DFT results

According to HSE06, CaP6N12H4 in Cmce has an ε_∞ of 3.59, an index of refraction of 1.89, a double refraction of 0.069, a reflectivity below the band gap of 0.095 and an electronic dipole polarizability of 26.1 Å³ per formula unit.
At the r2SCAN level, Ag2In2SiS6 in Cc shows an ε_∞ of 5.85, an ionic contribution to the dielectric constant of 4.05, an index of refraction of 2.42, a double refraction of 0.074, a reflectivity below the band gap of 0.172 and an electronic dipole polarizability of 37.5 Å³ per formula unit.
At the HSE06 level, Ge3Sb4O12 in I-43d shows an ε_∞ of 3.69, an index of refraction of 1.92, a double refraction of 0.000, a reflectivity below the band gap of 0.099 and an electronic dipole polarizability of 33.1 Å³ per formula unit.
When TeO2 (P41212) is measured, the electronic permittivity is 5.38 (alpha, tetragonal paratellurite, single crystal, along c, 300 K, FT-IR reflectance), the refractive index is 2.37 (single crystal) and the size of the birefringence is 0.16 (paratellurite, single crystal, at 589 nm). According to r2SCAN, alpha-TeO2 has an ε_∞ of 5.01, an ionic contribution to the dielectric constant of 16.1, an index of refraction of 2.24, a double refraction of 0.141, a reflectivity below the band gap of 0.146 and an electronic dipole polarizability of 6.17 Å³ per formula unit.
At the r2SCAN level, WVAgO6 in P-31c (remark: has imaginary modes) shows an ε_∞ of 9.17, an index of refraction of 3.03, a double refraction of 0.315, a reflectivity below the band gap of 0.253, an electronic dipole polarizability of 19.0 Å³ per formula unit and a maximum polar LO phonon wavenumber of 690 1/cm.
At the r2SCAN+rVV10 and HSE06 level, C6H4Cl2N2NiS in Pmma shows an ε_∞ of 3.37, an ionic contribution to the dielectric constant of 0.87, an index of refraction of 1.84, a double refraction of 0.267, a reflectivity below the band gap of 0.087 and an electronic dipole polarizability of 20.4 Å³ per formula unit.
At the r2SCAN level, KLiYF5 in P21/c shows an ε_∞ of 2.14, an ionic contribution to the dielectric constant of 4.50, an index of refraction of 1.46, a double refraction of 0.014, a reflectivity below the band gap of 0.035 and an electronic dipole polarizability of 7.11 Å³ per formula unit.
At the HSE06 level, Na2HPO3 in P21/c shows an ε_∞ of 2.29, an index of refraction of 1.51, a double refraction of 0.003, a reflectivity below the band gap of 0.042 and an electronic dipole polarizability of 5.99 Å³ per formula unit.
According to r2SCAN, Ta7LaO19 in P-6c2 has an ε_∞ of 5.12, an ionic contribution to the dielectric constant of 33.9, an index of refraction of 2.26, a double refraction of 0.070, a reflectivity below the band gap of 0.150 and an electronic dipole polarizability of 46.7 Å³ per formula unit.
At the HSE06 level, SrNaBO3 in P21/c shows an ε_∞ of 2.72, an index of refraction of 1.65, a double refraction of 0.052, a reflectivity below the band gap of 0.060 and an electronic dipole polarizability of 6.35 Å³ per formula unit.
According to r2SCAN and HSE06, KCu2S2O10H2 in C2/m has an ε_∞ of 3.28, an ionic contribution to the dielectric constant of 3.13, an index of refraction of 1.81, a double refraction of 0.262, a reflectivity below the band gap of 0.083 and an electronic dipole polarizability of 20.0 Å³ per formula unit.
According to HSE06, HfCrF6 in I4/mmm has an ε_∞ of 2.01, an index of refraction of 1.42, a double refraction of 0.001, a reflectivity below the band gap of 0.030 and an electronic dipole polarizability of 8.30 Å³ per formula unit.
According to HSE06, Ba2La3Si3O12F in P63/m has an ε_∞ of 3.14, an index of refraction of 1.77, a double refraction of 0.005, a reflectivity below the band gap of 0.078 and an electronic dipole polarizability of 31.5 Å³ per formula unit.
According to HSE06, AlInTe3 in Cc has an ε_∞ of 7.87, an index of refraction of 2.81, a double refraction of 0.111, a reflectivity below the band gap of 0.225 and an electronic dipole polarizability of 28.2 Å³ per formula unit.
According to HSE06, HfCrAgS4 in Imma has an ε_∞ of 7.62, an index of refraction of 2.76, a double refraction of 0.036, a reflectivity below the band gap of 0.219 and an electronic dipole polarizability of 23.4 Å³ per formula unit.
According to HSE06, laurionite-type PbOHBr has an ε_∞ of 4.47, an index of refraction of 2.11, a double refraction of 0.068, a reflectivity below the band gap of 0.128 and an electronic dipole polarizability of 9.88 Å³ per formula unit.
According to HSE06, MnH2S2O8 in P21/c has an ε_∞ of 2.35, an index of refraction of 1.53, a double refraction of 0.052, a reflectivity below the band gap of 0.044 and an electronic dipole polarizability of 11.7 Å³ per formula unit.
According to HSE06, Pr2SiO4CN2 in P-1 has an ε_∞ of 3.60, an index of refraction of 1.90, a double refraction of 0.259, a reflectivity below the band gap of 0.096 and an electronic dipole polarizability of 15.1 Å³ per formula unit.
Experimentally, TiCaSiO5 (C2/c) has a refractive index of 1.9 (sphene (titanite), at 589 nm, least principal value). Experimentally, TiCaSiO5 (sphene, P21/c) has a size of the birefringence of 0.14 (single crystal, representative value for natural mineral). According to r2SCAN, TiCaSiO5 in C2/c has an ε_∞ of 4.11, an ionic contribution to the dielectric constant of 70.3, an index of refraction of 2.03, a double refraction of 0.213, a reflectivity below the band gap of 0.115 and an electronic dipole polarizability of 11.2 Å³ per formula unit.
At the r2SCAN level, BaHfB2O6 in R-3 shows an ε_∞ of 3.19, an ionic contribution to the dielectric constant of 9.56, an index of refraction of 1.79, a double refraction of 0.133, a reflectivity below the band gap of 0.080 and an electronic dipole polarizability of 13.1 Å³ per formula unit.
According to r2SCAN and HSE06, CuPdF4 in P21/c has an ε_∞ of 2.81, an ionic contribution to the dielectric constant of 1.67, an index of refraction of 1.68, a double refraction of 0.196, a reflectivity below the band gap of 0.064 and an electronic dipole polarizability of 7.04 Å³ per formula unit.
At the r2SCAN level, W2Bi2O9 in Pbcn shows an ε_∞ of 5.58, an ionic contribution to the dielectric constant of 34.8, an index of refraction of 2.36, a double refraction of 0.117, a reflectivity below the band gap of 0.164 and an electronic dipole polarizability of 25.5 Å³ per formula unit.
According to HSE06, Ca5Ge2N6 in C2/c has an ε_∞ of 4.81, an index of refraction of 2.19, a double refraction of 0.029, a reflectivity below the band gap of 0.140 and an electronic dipole polarizability of 26.1 Å³ per formula unit.
According to r2SCAN, DyLiO2 in P21/c has an ε_∞ of 3.49, an ionic contribution to the dielectric constant of 8.48, an index of refraction of 1.87, a double refraction of 0.032, a reflectivity below the band gap of 0.092 and an electronic dipole polarizability of 5.61 Å³ per formula unit.
According to HSE06, Y3NbO7 in C2221 has an ε_∞ of 4.10, an index of refraction of 2.03, a double refraction of 0.041, a reflectivity below the band gap of 0.115 and an electronic dipole polarizability of 17.8 Å³ per formula unit.
According to HSE06, Sr2WO5 in Pnma has an ε_∞ of 3.89, an index of refraction of 1.97, a double refraction of 0.063, a reflectivity below the band gap of 0.107 and an electronic dipole polarizability of 12.8 Å³ per formula unit.
According to r2SCAN and r2SCAN+rVV10, Ba4TeS3 in Cmmm has an ε_∞ of 4.71, an ionic contribution to the dielectric constant of 8.93, an index of refraction of 2.17, a double refraction of 0.009, a reflectivity below the band gap of 0.136 and an electronic dipole polarizability of 37.2 Å³ per formula unit.
According to HSE06, α-WNbLiO6 has an ε_∞ of 4.60, an index of refraction of 2.15, a double refraction of 0.212, a reflectivity below the band gap of 0.133 and an electronic dipole polarizability of 13.3 Å³ per formula unit.
According to r2SCAN, Sr6YRhB6O18 in R-3 has an ε_∞ of 3.32, an ionic contribution to the dielectric constant of 6.93, an index of refraction of 1.82, a double refraction of 0.049, a reflectivity below the band gap of 0.085 and an electronic dipole polarizability of 41.0 Å³ per formula unit.
At the HSE06 level, Ga2BaGe2O8 in C2/c shows an ε_∞ of 2.78, an index of refraction of 1.67, a double refraction of 0.021, a reflectivity below the band gap of 0.062 and an electronic dipole polarizability of 18.2 Å³ per formula unit.
At the r2SCAN and HSE06 level, Sr2AgP2O8 in C2/m shows an ε_∞ of 3.06, an ionic contribution to the dielectric constant of 4.45, an index of refraction of 1.75, a double refraction of 0.290, a reflectivity below the band gap of 0.074 and an electronic dipole polarizability of 18.8 Å³ per formula unit.
According to r2SCAN+U and HSE06, SnMn3O8 in P63mc has an ε_∞ of 5.63, an ionic contribution to the dielectric constant of 7.32, an index of refraction of 2.37, a double refraction of 0.437, a reflectivity below the band gap of 0.166 and an electronic dipole polarizability of 19.1 Å³ per formula unit.